Calculated properties

formula, space group, case, expt., theory, remark, volume [Å³ per atom]
hexagonal AlTa4C2As, "P-6m2, #187", -, -, PBEsol, -, 14.1
trigonal Mg3HgS2Te2, "P3m1, #156", -, -, r2SCAN+SOC, -, 28.3
tetragonal ZrMgBaSe4, "P4/nbm, #125", biaxially strained by +2.4% in the (001) plane, -, r2SCAN+SOC, -, 33.9
ZrTa2Nb3, P4/mmm, -, -, HSE06, -, 18.8
orthorhombic ZnSi, "Pnma, #62", -, -, PET-OMat-S (machine-learned potential), -, 17.0
monoclinic Hf3TeS2H3Br3, "Cm, #8", -, -, HSE06+D3, -, 19.2
MoGaSb, I4mm, -, -, r2SCAN, -, 17.2
tetragonal Cu2MgSiS4, "I-42m, #121", biaxially strained by +2.25% in the (001) plane, "unstrained Cu2MgSiS4 (Pmn21): volume = 18.83 Å³/atom (293 K, diffraction)", LDA, -, 18.0
Z-phase TaCrN, P4/nmm, -, -, LDA, -, 10.7
tetragonal Ga3Nb, "I4/mmm, #139", -, "volume = 15.65 Å³/atom (293 K, diffraction)", r2SCAN, -, 15.7
monoclinic Ga2InBAs3P, "Cm, #8", -, -, HSE06, -, 21.0
Ca2ZnSn, P4/mmm, -, -, PET-OMat-S (machine-learned potential), -, 27.0
Sr4HfPbO8, P2/m, -, -, r2SCAN, -, 15.2
TiAl4, I4/m, -, -, HISS+SOC, -, 15.9
cubic AuCs, "Fm-3m, #225", -, "AuCs (Pm-3m): volume = 38.60 Å³/atom (293 K, diffraction)", PBEsol, -, 45.2
tetragonal In3Zr, "I4/mmm, #139", biaxially strained by +1.2% in the (001) plane, -, r2SCAN, -, 22.7
orthorhombic CoMn2B2, "Cmmm, #65", -, -, r2SCAN+rVV10, -, 9.1
monoclinic ordered Sr0.25Ca0.75Ag2, "Cm, #8", -, -, SevenNet-l3i5 (machine-learned potential), -, 24.6
Al4As3Bi, Amm2, -, -, AM05, -, 25.1
orthorhombic CaSrBaSiCl2, "Imm2, #44", -, -, r2SCAN, -, 32.2
monoclinic SnGeSi8C2, "Cm, #8", -, -, HSE06, -, 17.9
orthorhombic NbP, "Pnma, #62", -, -, HSE06, -, 16.0
orthorhombic AgAu, "Pmmn, #59", -, -, mBEEF, -, 17.2
monoclinic LiC2O2, "C2/m, #12", biaxially strained by +1% in the (010) plane, -, HSE06, -, 11.4
CuAu-I ordered In0.5Ga0.5As, -, +1% uniaxial strain parallel to [001], -, MS2, -, 25.4
orthorhombic Ag3Ni5, "Cmmm, #65", -, -, PET-OMat-S (machine-learned potential), -, 13.3
orthorhombic GaIn5P4Sb2, "C222, #21", -, -, SG4, -, 27.0
monoclinic BaAuNaSe2, "P2/c, #13", -, -, r2SCAN, -, 30.0
rhombohedral InCuCaBa, "R3m, #160", -, -, SOGGA11, doubtful: it relaxed to a cell whose proportions differ from the given one's by over 8%, 42.0
orthorhombic ordered Ga0.2Al0.8N, "Immm, #71", P = 6 GPa, -, r2SCAN, -, 8.3
TlHgInCl6, P312, -, -, PBEsol, -, 29.9
orthorhombic Rh5Nb, "Cmmm, #65", biaxially strained by +2.4% in the (001) plane, -, HSE06, -, 14.4